{"formula": "AgAuPtTi", "sg": "I-4m2, #119", "xc": "PBEsol", "remark": "without LO-TO splitting", "top optical phonon [cm⁻¹]": 218}
{"formula": "CaScSb", "sg": "I4/mmm", "xc": "PBEsol", "computed band gap [eV]": 0.00}
{"formula": "TaS2", "sg": "R-3m", "case": "+6.75% shear strain between [11-20] and [1-100]", "xc": "vdW-DF2", "remark": "without LO-TO splitting", "top optical phonon [cm⁻¹]": 345, "expt.": "unstrained TaS2 (2H, P63/mmc): highest zone-centre phonon 404 cm⁻¹ (single crystal, 300 K, Raman spectroscopy)"}
{"formula": "MoSi2C3", "sg": "P63mc", "xc": "PBEsol", "volume [Å³ per atom]": 11.1}
{"formula": "MnSr2O3", "sg": "Immm, #71", "xc": "r2SCAN+rVV10", "remark": "doubtful: it includes the strain energy of another functional's geometry", "energy of formation [eV per atom]": -2.74}
{"formula": "PbAt2", "sg": "P63mc, #186", "xc": "r2SCAN+SOC", "remark": "doubtful: it includes the strain energy of another functional's geometry", "energy of formation [eV per atom]": -0.46}
{"formula": "Sn4Se3S3", "sg": "P2/m, #10", "xc": "HSE06", "remark": "doubtful: it includes the strain energy of another functional's geometry", "energy of mixing from Sn2Se3 and Sn2S3 in the R-3m structure [meV/atom]": 7.573}
{"formula": "ZnHgCd2S4", "sg": "R3m, #160", "xc": "PBEsol", "energy of formation [eV per atom]": -0.55}
{"formula": "Mn2Ge", "sg": "P63/mmc, #194", "case": "-0.5% biaxial strain in the (0001) plane", "xc": "PBEsol", "density of states within about 0.2 eV of the Fermi level [states/eV per atom]": 0.940, "spin polarisation near the Fermi level [%]": -21.22, "largest spin moment on one atom [μB]": 2.117, "energy relative to the unstrained cell [meV/atom]": 0.869, "mean in-plane stress, positive in tension [GPa]": -2.337}
{"formula": "TaLiO2", "sg": "P63/mmc, #194", "xc": "PBEsol", "computed band gap [eV]": 1.91}
{"formula": "LiCdIrH6", "sg": "F-43m", "xc": "BLYP+D3(BJ)+SOC", "energy of formation [eV per atom]": -0.20}
{"formula": "In3ZnAl2Pt3Ba3", "sg": "Cm, #8", "xc": "HSE06", "density of states within about 0.4 eV of the Fermi level [states/eV per atom]": 0.449, "energy of mixing from BaPtZnIn and BaPtAlIn in the R3m structure [meV/atom]": -8.666}
{"formula": "PdSeO4", "sg": "C2/c", "case": "+3.6% uniaxial strain along [100], other dimensions held", "xc": "PBEsol", "lowest optical phonon at the zone centre (negative if imaginary) [cm⁻¹]": 91.54, "mean electronic relative permittivity": 4.718, "long-wavelength refractive index (mean over directions)": 2.172}
{"formula": "rocksalt InSe", "xc": "LDA", "density of states within about 0.2 eV of the Fermi level [states/eV per atom]": 0.469, "mean Fermi velocity [10⁵ m/s]": 8.984}
{"formula": "AlRuBiLaO6", "sg": "R3, #146", "case": "at 12 GPa", "xc": "r2SCAN", "lattice constant a [Å]": 5.500, "lattice constant c [Å]": 12.63, "density [g/cm³]": 8.609, "mean distance to the nearest neighbour [Å]": 1.985, "change in volume [%]": -5.650}
{"formula": "BiLiNa2", "sg": "P63/mmc, #194", "xc": "PBEsol", "density [g/cm³]": 4.038, "mean distance to the nearest neighbour [Å]": 3.061, "lattice constant a [Å]": 5.048, "lattice constant c [Å]": 9.761, "mean distance from the Bi site to its 11 nearest neighbours [Å]": 3.205}
{"formula": "Hg2CdS3", "sg": "P1, #1", "xc": "r2SCAN+D3(BJ)", "highest zone-centre vibration of the computed cell [cm⁻¹]": 343.3}
{"formula": "NiFeMn2", "sg": "Pmm2, #25", "case": "at 2 GPa", "xc": "r2SCAN", "volume [Å³ per atom]": 10.2}
{"formula": "YAl3N4", "sg": "I-42m", "xc": "LDA", "volume [Å³ per atom]": 11.8}
{"formula": "Al5As4Sb", "sg": "I-4m2, #119", "case": "+1% uniaxial strain along [001]", "xc": "PBEsol", "volume [Å³ per atom]": 24.2}
{"formula": "rocksalt SnSb", "sg": "Fm-3m, #225", "xc": "vdW-DF2", "volume [Å³ per atom]": 33.8, "expt.": "volume 28.79 Å³/atom (diffraction)"}
{"formula": "Nb2TaTiSi2", "sg": "Immm", "xc": "HSE06", "volume [Å³ per atom]": 16.0}
{"formula": "Zn3MgTe3Se", "sg": "Amm2, #38", "xc": "HSE06", "hole mass (harmonic mean over directions) [m_e]": 0.331, "shear modulus (Hill average) [GPa]": 20.68, "Young's modulus (Hill average) [GPa]": 54.01, "highest zone-centre vibration of the computed cell [cm⁻¹]": 295.6, "Poisson's ratio (Hill average)": 0.306, "longitudinal speed of sound in a polycrystal [km/s]": 3.867}
{"formula": "ZnLa3O", "sg": "Pm-3m", "xc": "PBEsol+SOC", "computed band gap [eV]": 0.00}